With GGA-PBEsol, we obtain for the point defect Ni(Co) in yttrium cobalt platinum carbide Y2CoPtC (P4/mmm, no. 123) (1 in 6) a substitution energy of 0.0 eV.

Calculations on Bi2S2Se (Immm) with r²SCAN yield an energy of formation of -0.4 eV/atom.

With HSE, we obtain for the (010) facet of iron gold antimonide FeAuSb4 (P21/c, no. 14) (12.8 Å film) (remark: doubtful) a work function of 4.1 eV.

Calculations on the neutral point defect Co(Ta) (16-fold site) in TaCo intermetallic (P63/mmc, no. 194) (36-atom cell) with optPBE-vdW yield a density of states within about 0.4 eV of the Fermi level of 1.158 states/eV per atom.

Calculations on the (100) facet of Cu2 Ge1 S1 Se2 (Cmc21, no. 36) (17.3 Å film) with r²SCAN yield a surface energy of 0.2 J/m2.

Calculations on Te substituting for Cl in SrHOCl (P63mc) (1 in 8) with DD-RSH-CAM yield a computed widest gap near the Fermi level of 4.290 eV, a computed gap between filled and empty levels of 0.000 eV, a net spin moment of the cell of 1 μB and a largest spin moment on one atom of 0.642 μB.

Calculations on the (11-20) facet of lanthanum ruthenium silicide La2RuSi (R3m, no. 160) (6.3 Å film) with r²SCAN yield a mean distance to the nearest neighbour of 2.568 Å, a distance between the film's outermost nuclei of 4.665 Å and a shortest distance between two atoms of 2.354 Å.

Calculations on the (110) facet of Y8Zn2In intermetallic (C2/m, no. 12) (4.8 Å film) with r²SCAN yield a mean distance to the nearest neighbour of 2.954 Å, a distance between the film's outermost nuclei of 4.065 Å and a shortest distance between two atoms of 2.835 Å.

Calculations on CoNiAu2Sn8 intermetallic (I4/mmm, no. 139) with GGA-PBEsol yield a computed band gap of 0.0 eV.

With rev-vdW-DF2, we obtain for As4 Au4 S1 Se3 (P1, no. 1) an energy of formation of -0.1 eV/atom.

With GGA-PBEsol, we obtain for the (100) surface of Cd3SSeTe (Imm2) (4.4 Å film) a surface energy of 0.3 J/m2.

Calculations on the point defect Sb(Sn) in manganese zinc tin oxide MnZnSnO4 (Imma, no. 74) (1 in 4) with GGA-PBEsol yield a lattice constant a of 5.984 Å, a lattice constant b of 6.332 Å, a lattice constant c of 8.881 Å, a mean distance from the doped site to its 6 nearest neighbours of 2.256 Å and a change in volume per atom of 0.729 %.

Calculations on the (100) facet of TaIr2Ga intermetallic (I4/mmm, no. 139) (6.0 Å film) with rMS-RPBEl (remark: doubtful: the cell isn't fully relaxed) yield a work function of 4.7 eV.

Calculations on the lanthanum palladium oxide La2PdO2 (I4/mmm, no. 139) with r²SCAN yield a volume of 21 Å³/atom.

With GGA-PBEsol, we obtain for Ni5Al3 intermetallic (Cmmm, no. 65) a density of 6.870 g/cm³, a mean distance to the nearest neighbour of 2.427 Å, a lattice constant a of 6.571 Å, a lattice constant b of 7.394 Å, a lattice constant c of 3.726 Å and a mean distance from Ni to its 8 nearest neighbours of 2.483 Å. Experiment gives it a density of 6.7 g/cm³.

Calculations on Br5 Cs2 I1 Ti1 (I4mm, no. 107) with GW (G0W0 from r2SCAN) yield a computed widest gap near the Fermi level of 3.321 eV and a computed gap between filled and empty levels of 3.321 eV.

Calculations on α-UO3 (P-3m1, no. 164) with HSE yield a volume of 13 Å³/atom. In experiments on UO3 (Pm-3m), the volume is 17.82 Å³/atom (diffraction).

With GGA-PBEsol, we obtain for the point defect Pd(Pt) in Ta5VPt2 intermetallic (P-4m2, no. 115) (1 in 8) a density of states within about 0.4 eV of the Fermi level of 1.036 states/eV per atom, a spin polarisation near the Fermi level of 4.95 %, a net spin moment of the cell of 2.313 μB and a largest spin moment on one atom of 0.486 μB.

With r²SCAN, we obtain for the (100) facet of SrAgCu intermetallic (I-4m2, no. 119) (4.3 Å film) a surface energy of 0.8 J/m2.

With optB86b-vdW, we obtain for Cr2Rh3Zn intermetallic (P4/mmm, no. 123) a net moment of 0.9 μB/atom.

Calculations on a neutral He interstitial in Eu2H3Br (P-3m1) (24-atom cell) with PBEsol+SOC (remark: doubtful) yield a net spin moment of the cell of 55.69 μB, a largest spin moment on one atom of 6.598 μB and a largest orbital moment on one atom, in size of 0.136 μB.

With SevenNet-l3i5 (machine-learned potential), we obtain for the point defect Mn(Fe) in WFeCo2 intermetallic (P4/mmm, no. 123) (1 in 8) a substitution energy of -0.2 eV.

With rev-vdW-DF2, we obtain for the point defect In(Mo) (site 2 of 2) in tantalum molybdenum rhenium selenide TaMo2ReSe8 (Pmm2, no. 25) (1 in 4) a density of states within about 0.4 eV of the Fermi level of 0.526 states/eV per atom, a net spin moment of the cell of 0.001 μB and a largest spin moment on one atom of 0.000 μB.

With r²SCAN, we obtain for the neutral point defect V(Ni) in Y2IrNi3 intermetallic (R-3m, no. 166) (24-atom cell, from the pure elements) a defect formation energy of 2.0 eV.

Calculations on the (11-20) facet of potassium sodium mercury bromide KNaHg2Br6 (R-3, no. 148) (7.1 Å film) with GGA-PBEsol yield an electron affinity of 4.1 eV.

Calculations on Br1 F3 Pd1 Rb2 (Amm2, no. 38) with vdW-DF-C09 (remark: doubtful: it includes the strain energy of another functional's geometry) yield an energy of formation of -2.1 eV/atom.

Calculations on the (100) facet of lead cadmium telluride Pb4CdTe5 (C2/m, no. 12) (7.7 Å film) with r²SCAN yield an ionization energy of 4.8 eV.

With r2SCAN+D3(BJ)-ATM, we obtain for the point defect Sb(Te) (site 1 of 5) in Cd5 Se1 Te5 Zn1 (Cm, no. 8) (1 in 15) a substitution energy of 1.8 eV.

With GGA-PBEsol, we obtain for the point defect Cd(Ga) in Nb6CrGa2 intermetallic (P31m, no. 157) (1 in 6) a density of states within about 0.4 eV of the Fermi level of 0.872 states/eV per atom.

Calculations on the (001) facet of ScPdGa intermetallic (Pnma, no. 62) (3.7 Å film) with SOGGA yield a work function of 4.3 eV.

With TM, we obtain for the point defect Ti(Ta) in Ta2Co intermetallic (I4/mcm, no. 140) (1 in 16) a density of states within about 0.4 eV of the Fermi level of 0.947 states/eV per atom.

With r2SCAN+rVV10, we obtain for the point defect P(Se) in Ag1 Al1 S1 Se1 (I212121, no. 24) (1 in 8) a net spin moment of the cell of 1 μB and a largest spin moment on one atom of 0.288 μB.